First-principles data

Al1 As1, slab cut parallel to the (10-10) plane, approximately 14 Å thick, with N on the outermost As sites by HSE06 -> calculated smallest direct gap 1.628 eV
ordered Mg0.5Cd0.5S (R3m, #160) by GLLB-SC -> calculated smallest direct gap 3.577 eV
Mg1 S2 (R-3m, #166), (11-20) face, slab thickness = 4.0 Å by r²SCAN -> calculated smallest direct gap 2.287 eV
ordered Hg0.5Zn0.5Te (R3m, #160), (11-20) face, slab thickness = 11.1 Å by HSEsol -> calculated smallest direct gap 1.565 eV
Ge3 S2 Se1 Sn3 Te3 (Cm, #8), (010) face, slab thickness = 12.4 Å by HSE06@PBE -> calculated smallest direct gap 1.105 eV
Al3 P1 Sb2 (Cmc21, #36), (100) face, slab thickness = 12.5 Å by HSE06 -> calculated smallest direct gap 1.931 eV
In1 N4 Sc1 Y2 (I4/mmm, #139), (100) face, slab thickness = 7.2 Å by PBE -> calculated smallest direct gap 0.219 eV
ordered AlP0.6As0.4 (Imm2, #44), (010) face, slab thickness = 9.8 Å by RPBE -> calculated smallest direct gap 1.257 eV
ordered GeSe0.5Te0.5 (Cm, #8) by r²SCAN -> calculated smallest direct gap 0.834 eV
Bi1 Cd1 Cl1 O2 (P21/m, #11), atomically thin sheet, 1 ML by HSE06@PBE -> calculated smallest direct gap 4.346 eV
As2 Se3 (P21/c, #14), atomically thin sheet, layer count 2 by r²SCAN+rVV10 -> calculated smallest direct gap 1.536 eV [lab value: bulk As2 Se3 (phase not stated): smallest direct gap = 2.2 eV (single crystal, optical absorption and photoconduction)]
ordered Ge0.8Si0.2 (C2/m, #12) by LDA -> calculated smallest direct gap 0.521 eV [lab value: Ge0.8Si0.2 (hexagonal (lonsdaleite, 2H) random alloy, P63/mmc): band gap = 0.57 eV (nanostructure, 4 K, photoluminescence)]
Mo1 Se1 Te1 (R3m, #160), atomically thin sheet, layer count 2 by optB86b-vdW -> calculated smallest direct gap 0.793 eV
ordered Ge0.5Si0.5O2 (Cmmm, #65), (100) face, slab thickness = 12.3 Å by PBE0@PBE -> calculated smallest direct gap 5.695 eV
ordered Sb2S1.5Te1.5 (C2/m, #12), atomically thin sheet, 1 ML by HSE06@PBE -> calculated smallest direct gap 1.295 eV
InGaSb2 (P3m1), (11-20) surface, 4.5 Å film by PBE -> calculated smallest direct gap 1.354 eV [lab value: bulk Ga0.5In0.5Sb (alloy, F-43m): band gap = 0.34 eV]
AlBN2 (Pmc21) by HSE06 -> calculated smallest direct gap 6.079 eV
rock salt GaN by LDA (VWN) -> calculated smallest direct gap 2.841 eV [lab value: GaN (2H, P63mc): band gap = 3.39 eV (300 K)]
HgI2-type ZnCl2, atomically thin sheet, layer count 5 by HSE06@PBE -> calculated smallest direct gap 5.345 eV
MgZnCl4 (C2/m) by HSE06@PBE -> calculated smallest direct gap 5.916 eV
S4 Sn1 Ti1 (P2/m, #10), atomically thin sheet, 1 ML by r²SCAN+rVV10 -> calculated smallest direct gap 0.996 eV
rutile TiO2 (P42/mnm, #136), (100) face, slab thickness = 11.5 Å by rSCAN -> calculated smallest direct gap 2.413 eV [lab value: bulk TiO2 (rutile, P42/mnm): smallest direct gap = 3.2 eV]
O2 Pb1 Sn1 (Pmma, #51), atomically thin sheet, 1 ML by HSE06@PBE -> calculated smallest direct gap 3.597 eV
In2Te5 (Cmc21), sheet, 1 layer by PBEsol+D3 -> calculated smallest direct gap 1.325 eV
As1 In1, slab cut parallel to the (110) plane, approximately 13 Å thick, with Sb on the outermost As sites by PBEsol -> calculated smallest direct gap 0.300 eV
CdZnCl4 (C2/m), sheet, 2 layers by PBEsol+D3(BJ) -> calculated smallest direct gap 4.168 eV
P-AuBr, atomically thin sheet, layer count 3 by PBE0@PBE -> calculated smallest direct gap 3.270 eV
vacancy-ordered double perovskite Rb2SnBr6 (Fm-3m), (111) surface, 12.7 Å film by HSE06 -> calculated smallest direct gap 2.546 eV
Al1 Br4 Li1 (Cmmm, #65), (100) face, slab thickness = 16.8 Å by HSE06@PBE -> calculated smallest direct gap 1.993 eV
Ge (I4/mmm, #139), (101) face, hydrogen-terminated film, 10.3 Å thick by r²SCAN -> calculated smallest direct gap 1.599 eV
CuPt-ordered GaP0.5As0.5 (R3m, #160), (11-20) face, slab thickness = 7.8 Å by HSEsol -> calculated smallest direct gap 2.279 eV [lab value: GaP0.5As0.5 (alloy, F-43m): smallest direct gap = 2.04 eV (polycrystal, 1e+17 carriers per cm³, 300 K, electroreflectance)]
YScN2 (P4/mmm), (110) surface, 21.3 Å film by PBE (remark: doubtful: the gap is so narrow that the bands may be crossed or inverted) -> calculated smallest direct gap 0.068 eV